Formula, Symmetry, System, Functional, Remark, Result, observed
Sc2InYN4, Cmmm, -, DFT (PBEsol), -, mean electron mass 0.28 electron masses, -
Ba2SrCu6Al3, C2/m, -, r2SCAN+D3(BJ)-ATM, -, energy of formation -0.21 eV per atom, -
GeSnS2Se2, Pm, on the lattice of HfSnS2Se2, rVV10, without LO-TO splitting, top optical phonon 291 cm⁻¹, -
Rb3NbO4, I4/mmm, -, DFT (PBEsol), without LO-TO splitting, top optical phonon 766 cm⁻¹, -
ordered Sn0.4Si0.4Ge0.2, R3m, -1.6% uniaxial strain parallel to [0001], HSE06 hybrid DFT, -, volume 26.0 Å³ per atom, -
Mg3Y2La, P4/mmm, at the lattice parameters of Mg3Y2Sc, r2SCAN meta-GGA, -, lowest optical phonon at the zone centre (negative if imaginary) 83.03 cm⁻¹, -
ScTiAg2, Pmma, -, HSE06 hybrid DFT, -, density of states within about 0.2 eV of the Fermi level 0.512 states/eV per atom; spin polarisation near the Fermi level -4.20 %; largest spin moment on one atom 1.317 μB, -
SrZn3Si, I4mm, -, HSE06 hybrid DFT, -, elastic constant C44 48.55 GPa; Poisson's ratio (Hill average) 0.203; longitudinal speed of sound in a polycrystal 4.778 km/s; transverse speed of sound in a polycrystal 2.916 km/s; elastic Debye temperature 354.1 K, -
KCs2P, Fm-3m, -, PBEsol+D3, -, volume 35.2 Å³ per atom, -
beta-TeO3, -, -1.5% uniaxial strain parallel to [0001], RS-DDH, -, theoretical band gap 3.36 eV, "unstrained TeO3 (VF3-type rhombohedral (phase I, beta-TeO3), R-3c): band gap 3.25 eV (powder)"
Ti3Ag5, Amm2, -, WC, -, volume 16.6 Å³ per atom, -
RbAsTe2, R3m, -, DFT (PBEsol), -, hole mass (harmonic mean over directions) 0.771 m_e; shear modulus (Hill average) 17.62 GPa; Young's modulus (Hill average) 44.67 GPa; elastic constant C11 54.42 GPa; elastic constant C12 19.93 GPa, -
RuAlO4, P2_1/c, -, DFT-LDA, -, density of states within about 0.4 eV of the Fermi level 0.589 states/eV per atom; spin polarisation near the Fermi level -12.34 %; largest spin moment on one atom 0.416 μB, -
Rb2NaInI4, P2/m, -1.5% isotropic strain within the (100) plane, r2SCAN meta-GGA, without LO-TO splitting, top optical phonon 114 cm⁻¹, -
IrCo7, Fm-3m, -, LDA (VWN), -, density of states within about 0.2 eV of the Fermi level 1.402 states/eV per atom; spin polarisation near the Fermi level -45.47 %; largest spin moment on one atom 1.882 μB, -
CoSnPb, Ima2, -, PET-OMat-S (machine-learned potential), -, elastic Debye temperature 227.2 K, -